DFT results

crystal  symmetry  case  method  remark  result  measured
ZnHg5SeTe5  P1, no. 1  -  MN15  doubtful: the k-mesh, or the interpolation on it, may be too coarse  computed widest band gap in the vicinity of the Fermi level 1.457 eV; computed highest occupied to lowest unoccupied eigenvalue gap 1.457 eV  -
MgCdZnS3 (magnesium cadmium zinc sulfide)  Cm, no. 8  neutral missing Cd atom, cell size N_atoms = 36  DD-RSH-CAM  -  computed widest band gap in the vicinity of the Fermi level 2.505 eV; total magnetization of the cell 2 μ_B; largest local magnetic moment (spin contribution) 0.542 μ_B  -
Pb3SeTe2  P-1  -  optB88-vdW  -  computed widest band gap in the vicinity of the Fermi level 0.581 eV; computed highest occupied to lowest unoccupied eigenvalue gap 0.581 eV  -
Hf2ZrNi4Sb4 (hafnium zirconium nickel antimonide)  I-42m, no. 121  substitutional Co impurity at the Ni site, sublattice concentration 1/16  DFT-r2SCAN  -  computed widest band gap in the vicinity of the Fermi level 0.562 eV; computed highest occupied to lowest unoccupied eigenvalue gap 0.562 eV  -
HfTi2SiO8  P2  Se substituting for O (next to 1 Si), 1 in 16  r²SCAN+rVV10  -  computed widest band gap in the vicinity of the Fermi level 2.163 eV; computed highest occupied to lowest unoccupied eigenvalue gap 2.163 eV  -
BaSnO3 (barium stannate)  P4/mmm, no. 123  neutral missing O atom (site 1 of 2), 30-atom supercell at -3% (001) epitaxial strain  AM05  -  computed widest band gap in the vicinity of the Fermi level 0.816 eV; computed highest occupied to lowest unoccupied eigenvalue gap 0.816 eV  undoped BaSnO3 (cubic perovskite, Pm-3m): band gap = 3.17 eV (single crystal, 5 K, optical absorption)
ScGa4AlN6 (scandium gallium aluminum nitride)  P3m1, no. 156  -  GW (G0W0 from r²SCAN)  -  computed widest band gap in the vicinity of the Fermi level 3.737 eV; computed highest occupied to lowest unoccupied eigenvalue gap 3.737 eV  -
Al7P3As4  Cm, no. 8  substitutional Sb impurity at the P site (site 3 of 3), x_Sb = 11.1%  WC  -  computed widest band gap in the vicinity of the Fermi level 1.308 eV; computed highest occupied to lowest unoccupied eigenvalue gap 1.308 eV  -
SiN2  Pa-3  Ge substituting for Si, 1 in 8  DSH  -  computed widest band gap in the vicinity of the Fermi level 6.502 eV; computed highest occupied to lowest unoccupied eigenvalue gap 6.502 eV  -
α-As2Te3  C2/m  -  HSE06+D3(BJ)  -  computed widest band gap in the vicinity of the Fermi level 0.762 eV; computed highest occupied to lowest unoccupied eigenvalue gap 0.762 eV  band gap = 0.46 eV (alpha, monoclinic)
Cd3PCl3  Pm, no. 6  substitutional Li impurity at the Cd site (site 2 of 3), sublattice concentration 1/12  DFT-r2SCAN  -  computed widest band gap in the vicinity of the Fermi level 1.267 eV; computed highest occupied to lowest unoccupied eigenvalue gap 0.000 eV  undoped Cd3PCl3 (phase not stated): optical gap = 2.7 eV (UV-visible absorption)
TiGaF5 (titanium gallium fluoride)  C2/c, no. 15  neutral Ga on the Ti site, cell size N_atoms = 28  DD-PBE0  doubtful  computed widest band gap in the vicinity of the Fermi level 3.526 eV  -
LiSc2RuO6 (lithium scandium ruthenium oxide)  P21/c, no. 14  substitutional Zr impurity at the Sc site, sublattice concentration 1/8  MS-PBEl  not the ground state  computed widest band gap in the vicinity of the Fermi level 0.313 eV; computed highest occupied to lowest unoccupied eigenvalue gap 0.000 eV  -
AlGa2PAs2  C2, no. 5  neutral missing As atom (site 3 of 4), cell size N_atoms = 48  PBEsol+D3(BJ)  doubtful: the moment doesn't fit the electron count, so bands are partly filled on this k-mesh  computed widest band gap in the vicinity of the Fermi level 0.648 eV; computed highest occupied to lowest unoccupied eigenvalue gap 0.000 eV  -
GeAs2Te4  R-3m, no. 166  substitutional Lu impurity at the Te site (3-fold site), sublattice concentration 1/16  DFT-HSE06  -  computed widest band gap in the vicinity of the Fermi level 0.290 eV; computed highest occupied to lowest unoccupied eigenvalue gap 0.000 eV  -
GeS2 (germanium disulfide)  P42/nmc, no. 137  substitutional Re impurity at the Ge site, sublattice concentration 1/8  HSE06+D3(BJ)  doubtful: a hybrid seldom loses a moment, so this one has probably kept a false state from its start  computed widest band gap in the vicinity of the Fermi level 0.820 eV; computed highest occupied to lowest unoccupied eigenvalue gap 0.000 eV; total magnetization of the cell 0.000 μ_B; largest local magnetic moment (spin contribution) 0.000 μ_B  undoped GeS2 (amorphous): optical gap = 3.07 eV
Na2LiIrCl6 (sodium lithium iridium chloride)  R3, no. 146  substitutional Cd impurity at the Na site (site 1 of 2), sublattice concentration 1/8  DD-r²SCANH  -  computed widest band gap in the vicinity of the Fermi level 3.366 eV; computed highest occupied to lowest unoccupied eigenvalue gap 1.999 eV; total magnetization of the cell 1 μ_B; largest local magnetic moment (spin contribution) 0.272 μ_B  -
MnY2AsO8  I-4m2, no. 119  neutral missing O atom (next to 1 As), cell size N_atoms = 36  DFT-HSE06  -  computed widest band gap in the vicinity of the Fermi level 2.652 eV; computed highest occupied to lowest unoccupied eigenvalue gap 2.652 eV; total magnetization of the cell 6 μ_B; largest local magnetic moment (spin contribution) 1.619 μ_B  -
SnS2 (tin disulfide)  I41/amd, no. 141  substitutional Cl impurity at the S site, sublattice concentration 1/16  DFT-r2SCAN  -  computed widest band gap in the vicinity of the Fermi level 1.375 eV; computed highest occupied to lowest unoccupied eigenvalue gap 0.000 eV  undoped SnS2 (P-3m1): band gap = 2.2 eV (298 K, direct)
ordered Mg0.75Cd0.25Se  P-43m, no. 215  substitutional Sb impurity at the Se site, sublattice concentration 1/16  DD-r²SCANH  doubtful  computed widest band gap in the vicinity of the Fermi level 1.579 eV  -
ordered In0.25Al0.75Sb  I-42m, no. 121  neutral Li at an interstitial site, cell size N_atoms = 32  DFT-HSE06  -  computed widest band gap in the vicinity of the Fermi level 1.516 eV; computed highest occupied to lowest unoccupied eigenvalue gap 0.000 eV  -
HgZn2Te3 (mercury zinc telluride)  Cm, no. 8  neutral missing Zn atom, cell size N_atoms = 30  DFT-HSE06  doubtful: the run may have ended in a false, metastable or unconverged electronic or spin state  computed widest band gap in the vicinity of the Fermi level 1.356 eV; computed highest occupied to lowest unoccupied eigenvalue gap 0.000 eV  -
hexagonal GaInO3  P63/mmc, no. 194  substitutional Se impurity at the O site (4-fold site), sublattice concentration 1/18  DFT-HSE06  -  computed widest band gap in the vicinity of the Fermi level 2.245 eV; computed highest occupied to lowest unoccupied eigenvalue gap 2.245 eV  undoped GaInO3 (β-Ga2O3 type, C2/m): band gap = 3.3 eV (approximate)
Se2F  P1  -  DFT (LDA)  -  computed widest band gap in the vicinity of the Fermi level 0.907 eV; computed highest occupied to lowest unoccupied eigenvalue gap 0.907 eV  -
In3GaSe3S  -  sheet  HISS  -  computed widest band gap in the vicinity of the Fermi level 2.687 eV; computed highest occupied to lowest unoccupied eigenvalue gap 2.687 eV  -
BaZrO3 (barium zirconate)  I4/mcm, no. 140  substitutional Te impurity at the Zr site, sublattice concentration 1/8  DFT-HSE06  -  computed widest band gap in the vicinity of the Fermi level 2.526 eV; computed highest occupied to lowest unoccupied eigenvalue gap 2.526 eV  undoped BaZrO3 (Pm-3m): band gap = 4.93 eV (powder, diffuse reflectance)
Fr2PdF4  P4/mmm  Al substituting for Pd, 1 in 4  DFT-PBEsol  -  computed widest band gap in the vicinity of the Fermi level 1.613 eV; computed highest occupied to lowest unoccupied eigenvalue gap 0.000 eV  -
Cs3PS3  R3m, no. 160  -  r²SCAN+D4  -  computed widest band gap in the vicinity of the Fermi level 2.755 eV; computed highest occupied to lowest unoccupied eigenvalue gap 2.755 eV  -
KGeCl3 (potassium germanium chloride)  P-1, no. 2  neutral missing Cl atom (4-fold site), cell size N_atoms = 30  DD-RSH-CAM  doubtful  computed widest band gap in the vicinity of the Fermi level 3.061 eV  -
cubic boron nitride  -  substitutional Co impurity at the B site, x_Co = 12.5%  DD-RSH-CAM  doubtful  computed widest band gap in the vicinity of the Fermi level 2.682 eV  undoped BN (cubic, F-43m): band gap = 6.5 eV
Cs3RbBr4  I4/mmm  -  HSE06+SOC  -  computed widest band gap in the vicinity of the Fermi level 5.258 eV; computed highest occupied to lowest unoccupied eigenvalue gap 5.258 eV  -
stannite-type copper zinc germanium sulfide  -  substitutional P impurity at the Cu site, sublattice concentration 1/10  evGW@r²SCAN  -  computed widest band gap in the vicinity of the Fermi level 1.427 eV; computed highest occupied to lowest unoccupied eigenvalue gap 1.427 eV  undoped Cu2ZnGeS4 (stannite, I-42m): band gap = 2.25 eV (300 K, direct)